Computed values

Q: What does rev-vdW-DF2 give for L12 LuAl₃ (on the lattice of LuGa3)?
A: The Poisson's ratio (Hill average) is 0.180, the longitudinal speed of sound in a polycrystal is 5.249 km/s, the transverse speed of sound in a polycrystal is 3.277 km/s and the elastic Debye temperature is 407.6 K.

Q: What does PW91 give for Hf₃InN₄ in Pm-3m, no. 221?
A: The density of states within about 0.2 eV of the Fermi level is 0.276 states/eV per atom.

Task: estimate the SevenNet-l3i5 (machine-learned potential) result for PbHfO₂F₂ in R3m, no. 160.
Answer: lowest optical phonon at the zone centre (negative if imaginary) 66.97 cm⁻¹

Task: estimate the PBEsol+U result for CsVMo₂O₈ in P-3m1, no. 164.
Answer: volume 18.5 Å³/atom
Experiment gives it a volume of 18.45 Å³/atom (diffraction).

Q: What does LDA (VWN) give for TiVN₂ in Pmm2, no. 25 (+2% biaxial strain in the (010) plane, other dimensions held)?
A: The theoretical band gap is 0.00 eV.

Q: What does PW91 give for NiAl2 in P-3m1 (-2.4% uniaxial strain along [0001])?
A: The density of states within about 0.2 eV of the Fermi level is 0.405 states/eV per atom.

Q: What does PBEsol give for IrCu7 in P4/mmm?
A: The volume is 11.8 Å³/atom.

Q: What does PBE give for CrNiSe₂ in P-3m1, no. 164 (at 5 GPa)?
A: The volume is 15.7 Å³/atom.

Q: What does PET-OMAD-S (machine-learned potential) give for Ga₅AlN₆ in Cm, no. 8 (-1.6% biaxial strain in the (001) plane)?
A: The volume is 11.0 Å³/atom.

Task: estimate the PET-OMat-S (machine-learned potential) result for ordered Sn₀.₁₂₅Ge₀.₁₂₅Si₀.₇₅ in Cm, no. 8 (Cm order with 67% unlike pairs).
Answer: volume 22.4 Å³/atom

Q: What does PET-OMAD-S+D3(BJ) (machine-learned potential) give for AlYO₃ in P3m1, no. 156 (at 2 GPa)?
A: The lowest optical phonon at the zone centre (negative if imaginary) is 149.9 cm⁻¹.

Q: What does PBEsol give for Ta3Nb2Ru5 in P4/mmm?
A: The lattice constant a is 3.025 Å, the lattice constant c is 16.96 Å, the density is 13.20 g/cm³, the mean distance to the nearest neighbour is 2.700 Å, the shortest distance from Ru to its first shell of neighbours is 2.666 Å and the longest distance from Ru to its first shell of neighbours is 3.214 Å.

Q: What does GFN1-xTB (tight binding) give for wurtzite AlP in P63mc?
A: The elastic constant C44 is 30.37 GPa.

Task: estimate the GFN1-xTB (tight binding) result for WMoS₂Se₂ in P-3m1, no. 164 (-0.5% uniaxial strain along [1-100]) (remark: doubtful: it relaxed to a cell whose proportions differ from the given one's by over 8%).
Answer: hole mass (harmonic mean over directions) 0.947 m_e, energy relative to the unstrained cell 0.227 meV/atom and uniaxial stress, positive in tension -0.800 GPa

Task: estimate the GW (G0W0 from PBE) result for carbon in Fd-3m, no. 227 (+1% biaxial strain in the (111) plane).
Answer: theoretical smallest direct gap 7.248 eV
Measurements on unstrained C (diamond, Fd-3m) find a smallest direct gap of 7.3 eV (298 K).

Task: estimate the LDA result for Ba3ZrTi2O9 in Amm2 (+1% biaxial strain in the (001) plane) (remark: doubtful: the result may have an error that comes from the set-up or the analysis).
Answer: mean electron mass 0.71 m_e

Q: What does MACE-MPA-0 (machine-learned potential) give for alumotantite (aluminum tantalate) (+1.6% biaxial strain in the (010) plane)?
A: The volume is 10.5 Å³/atom.
In experiments on unstrained AlTaO4 (Pbcn), the volume is 10.06 Å³/atom (diffraction).

Q: What does r2SCAN give for TaVO₅ in Cmcm, no. 63 (at 4 GPa)?
A: The lattice constant a is 6.898 Å, the lattice constant b is 8.719 Å, the lattice constant c is 6.989 Å, the density is 4.928 g/cm³, the mean distance to the nearest neighbour is 1.794 Å and the shortest distance from O to its first shell of neighbours is 1.739 Å.

Task: estimate the PBEsol result for Li3As in P63/mmc.
Answer: static permittivity 12.0

Task: estimate the PBEsol result for Al₄ZrC₄ in P-3m1, no. 164 (remark: doubtful: it includes the strain energy of another functional's geometry).
Answer: energy of formation -0.28 eV/atom

Task: estimate the HSE06 result for ordered Cd₀.₅Hg₀.₅Te in P3m1, no. 156 (at 2 GPa).
Answer: theoretical band gap 0.50 eV

Task: estimate the LDA result for cubic barium zirconate in Pm-3m, no. 221 (+0.8% uniaxial strain along [111]).
Answer: volume 14.5 Å³/atom
In the lab, unstrained BaZrO3 (Pm-3m) shows a volume of 14.73 Å³/atom (diffraction).

Task: estimate the rigid-ion Morse (force field) result for Sn₂GeSiO₈ in Pm, no. 6 (+1% biaxial strain in the (001) plane).
Answer: energy relative to the unstrained cell 2.340 meV/atom and mean in-plane stress, positive in tension 3.599 GPa

Q: What does LDA give for Zn₃InAlO₆ in R3m, no. 160 (+0.5% biaxial strain in the (0001) plane)?
A: The volume is 11.2 Å³/atom.